DFT results

formula, space group, system, functional, remark, result, experiment
tetragonal Sc₂VZnN, #123, -, N12, -, E_form -0.74 eV atom⁻¹, -
tetragonal IrPt₄, #87, -, MS-PBEl, -, volume per atom 14.7 Å³ per atom, -
tetragonal Ti₄CuAg, #123, -, r²SCAN, -, phonon contribution to the basal-plane electrical resistivity at room temperature 38.28 μΩ cm; c-axis electron-phonon resistivity at room temperature 47.90 μΩ cm; e-ph coupling constant 0.338; average distance an electron travels between collisions at room temperature 5.246 nm, -
Ga3P2As, C222, -, HSE, -, E_form -0.49 eV atom⁻¹, -
1T-TiTe2, P-3m1, -, rVV10, -, "near-Fermi-level density of states (DOS, window half-width ≈ 0.2 eV) 0.521 states/eV per atom; mean carrier speed at the Fermi energy 3.703 10⁵ m/s", -
trigonal Zr₃C₂, #164, "under biaxial strain of +1.5% in the (112̄0) plane, other dimensions fixed", HSE, -, "near-Fermi-level density of states (DOS, window half-width ≈ 0.2 eV) 0.422 states/eV per atom; E(ε) − E(0) 7.360 meV atom⁻¹; mean in-plane stress (negative in compression) 4.856 GPa", -
YScAu2Ge2, P3m1, "+1.6% biaxial strain in the (0001) plane, other dimensions held", GGA-PBEsol, -, E(ε) − E(0) 8.936 meV atom⁻¹; mean in-plane stress (negative in compression) 4.462 GPa, -
tetragonal NbFe₄, #139, -, r2SCAN+SOC, -, magnetic moment per atom 1.78 μ_B/atom, -
TiGaN2, R3m, -, rev-vdW-DF2, -, computed E_g 0.00 eV, -
tetragonal NiCu₃Al₄, #123, -, r²SCAN, without LO-TO splitting, top zone-centre optical mode 362 cm-1, -
wurtzite cadmium telluride, -, at p = 8 GPa, TASK, -, computed E_g 2.41 eV, "CdTe (P63mc): band gap 1.47 eV (film, UV-Vis absorption)"
tetragonal La₂ScInO, #123, -, MACE-MPA-0 (machine-learned potential), -, G_H 31.56 GPa; E_Hill 82.53 GPa; elastic stiffness coefficient c11 117.1 GPa; elastic stiffness coefficient c12 28.88 GPa; elastic stiffness coefficient c13 62.44 GPa; elastic stiffness coefficient c33 106.5 GPa, -
In4AlN5, I-4m2, -, HSE, -, ρ_calc 6.456 g cm⁻³; ⟨d_NN⟩ 2.085 Å; a 3.430 Å; cell parameter along the c axis 24.33 Å; average of the 4 shortest interatomic distances from the N site 2.106 Å, -
tetragonal Li₂MgHgBi₂, #115, -, PET-OMAD-S (machine-learned potential), -, elastic stiffness coefficient c44 20.97 GPa; Poisson's ratio from the Hill-averaged bulk and shear moduli 0.288; polycrystalline longitudinal sound velocity 2.907 km/s; aggregate shear-wave velocity V_S 1.586 km/s; θ_D^el 177.4 K, -
orthorhombic ordered GaSe₀.₅S₀.₅, #31, -, GGA-PBEsol, -, computed E_g 1.51 eV, -
monoclinic lithium hydrogen selenide, #9, -, r²SCAN, -, one-third of the trace of the high-frequency dielectric tensor 3.293; isotropically averaged refractive index n(λ → ∞) 1.815, -
triclinic SiAsS, #2, -, PET-MAD-S 1.6+D3(BJ) (machine-learned potential), -, bulk modulus K 22 GPa, -
PtN2, Pa-3, +0.75% uniaxial strain along [001], HSE, -, computed minimum direct energy gap 2.612 eV, -
3R-ScCuO₂, -, -, OFR2, -, volume per atom 12.6 Å³ per atom, volume 12.75 Å³/atom (diffraction)
trigonal LuAu₂AgGa₂, #164, -, TM, doubtful: it includes the strain energy of another functional's geometry, E_form -0.45 eV atom⁻¹, -
tetragonal ordered Ta₀.₅Nb₀.₅Mn, #123, -, r²SCAN, without LO-TO splitting, top zone-centre optical mode 300 cm-1, -
orthorhombic platinum tetrafluoride, #43, -, GGA-PBEsol, -, volume per atom 13.0 Å³ per atom, "volume 12.71 Å³/atom (293 K, diffraction)"
trigonal SrCoO₆Br, #149, -1% [0001] uniaxial strain, GGA-PBEsol, -, volume per atom 12.3 Å³ per atom, -
2H-silver aluminate, -, +2.25% [11̄00] uniaxial strain, OFR2, -, E(ε) − E(0) 4.345 meV atom⁻¹; applied uniaxial stress (σ > 0 for tension) 5.711 GPa, -